Computed values

According to HISS, the Ti-Rh-Au compound TiRhAu (C2/c, #15) (remark: without LO-TO splitting) has a highest phonon wavenumber at q = 0 (without LO–TO splitting) of 253 cm⁻¹.
At the r²SCAN level, BeCuAgGeTe4 (I-4) (remark: without LO-TO splitting) shows a highest phonon wavenumber at q = 0 (without LO–TO splitting) of 436 cm⁻¹.
According to GGA-PBEsol, B19 TiPd (Pmma) (remark: without LO-TO splitting) has a highest phonon wavenumber at q = 0 (without LO–TO splitting) of 248 cm⁻¹.
At the PET-MAD-S 1.6 (machine-learned potential) level, Ba₂N₂F (C2/c, #15) (biaxially strained by +1% in the (001) plane) (remark: without LO-TO splitting) shows a highest phonon wavenumber at q = 0 (without LO–TO splitting) of 1302 cm⁻¹.
According to r²SCAN, strontium cobalt fluoride (SrCoF₆) (R3̄m, #166) (+0.75% axial strain in the [11̄00] direction) (remark: without LO-TO splitting) has a highest phonon wavenumber at q = 0 (without LO–TO splitting) of 584 cm⁻¹.
At the MACE-MPA-0 (machine-learned potential) level, the Ni-Pt-Al compound Ni₂PtAl₃ (Cmmm, #65) (in the Ni₂CuAl₃ lattice) (remark: without LO-TO splitting) shows a highest phonon wavenumber at q = 0 (without LO–TO splitting) of 387 cm⁻¹.
At the r²SCAN level, CaInO2Br (C2/m) (remark: without LO-TO splitting) shows a highest phonon wavenumber at q = 0 (without LO–TO splitting) of 575 cm⁻¹.
At the GGA-PBEsol level, ordered SrSe₀.₂₅Te₀.₇₅ (Cmmm, #65) (remark: without LO-TO splitting) shows a highest phonon wavenumber at q = 0 (without LO–TO splitting) of 159 cm⁻¹.
According to PET-OMAD-S (machine-learned potential), ordered InP₀.₈Sb₀.₂ (I4̄m2, #119) (biaxially strained by -1% in the (001) plane) (remark: without LO-TO splitting) has a highest phonon wavenumber at q = 0 (without LO–TO splitting) of 319 cm⁻¹.
At the HSE level, Pb2Sn2SeTe3 (R3m) (+0.5% biaxial strain in the (0001) plane) (remark: doubtful: the cells may differ in a second way, such as a distortion that only some of them made, so their differences needn't come from the stated change; without LO-TO splitting) shows a highest phonon wavenumber at q = 0 (without LO–TO splitting) of 139 cm⁻¹.
According to SevenNet-0 (machine-learned potential), the W-Co-Ir compound W₂CoIr₃ (R3̄m, #166) (in the Nb₂CoIr₃ lattice) (remark: without LO-TO splitting) has a highest phonon wavenumber at q = 0 (without LO–TO splitting) of 302 cm⁻¹.
At the GGA-PBEsol level, cobalt iron silicide (Co₂FeSi) (Fm3̄m, #225) (ε = -3.6% along [001], all other strain components zero) (remark: without LO-TO splitting) shows a highest phonon wavenumber at q = 0 (without LO–TO splitting) of 356 cm⁻¹.
At the HSE level, PdAlTe4 (C2/m) (remark: without LO-TO splitting) shows a highest phonon wavenumber at q = 0 (without LO–TO splitting) of 286 cm⁻¹.
At the HSE level, the Sc-Ru-Pt compound Sc₂RuPt (P4/mmm, #123) (remark: without LO-TO splitting) shows a highest phonon wavenumber at q = 0 (without LO–TO splitting) of 351 cm⁻¹.
At the r²SCAN level, tantalum nickel copper silicide (TaNiCuSi₂) (I4̄m2, #119) (remark: without LO-TO splitting) shows a highest phonon wavenumber at q = 0 (without LO–TO splitting) of 580 cm⁻¹.
At the PET-MAD-S 1.6 (machine-learned potential) level, BeSe (beryllium selenide) (P4₂/mnm, #136) (+2% axial strain in the [001] direction) (remark: without LO-TO splitting) shows a highest phonon wavenumber at q = 0 (without LO–TO splitting) of 555 cm⁻¹. In experiments on BeSe (F-43m), the highest zone-centre phonon is 501 cm⁻¹ (film, Raman scattering).
According to GGA-PBEsol, Mo5Al (Cmmm) (remark: without LO-TO splitting) has a highest phonon wavenumber at q = 0 (without LO–TO splitting) of 361 cm⁻¹.
At the LDA level, the Y-Zr-Al compound YZrAl₄ (F4̄3m, #216) (remark: without LO-TO splitting) shows a highest phonon wavenumber at q = 0 (without LO–TO splitting) of 444 cm⁻¹.
According to PET-OMat-S (machine-learned potential), the Mo-Ni-Ga compound Mo₂NiGa (F4̄3m, #216) (remark: without LO-TO splitting) has a highest phonon wavenumber at q = 0 (without LO–TO splitting) of 215 cm⁻¹.
At the PET-OMAD-S+D3(BJ) (machine-learned potential) level, kesterite-type CZTSe (+4.5% [110]/[001] shear strain) (remark: without LO-TO splitting) shows a highest phonon wavenumber at q = 0 (without LO–TO splitting) of 234 cm⁻¹. In the lab, unstrained Cu2ZnSnSe4 (I-4) shows a highest zone-centre phonon of 236 cm⁻¹ (powder, Raman).
At the GGA-PBEsol level, rubidium niobium chloride (RbNbCl₆) (R3̄, #148) (under 8 GPa pressure) (remark: without LO-TO splitting) shows a highest phonon wavenumber at q = 0 (without LO–TO splitting) of 398 cm⁻¹.
At the PET-MAD-S 1.6 (machine-learned potential) level, Ti₂N₂O (I4/mmm, #139) (remark: without LO-TO splitting) shows a highest phonon wavenumber at q = 0 (without LO–TO splitting) of 712 cm⁻¹.
According to GGA-PBEsol, Ga₄In₂PAs₅ (Pmm2, #25) (-2.4% axial strain in the [001] direction) (remark: without LO-TO splitting) has a highest phonon wavenumber at q = 0 (without LO–TO splitting) of 358 cm⁻¹.
At the r²SCAN level, Ti4Ni4In2BiSb (I-4) (-1% biaxial strain in the (001) plane) (remark: without LO-TO splitting) shows a highest phonon wavenumber at q = 0 (without LO–TO splitting) of 271 cm⁻¹.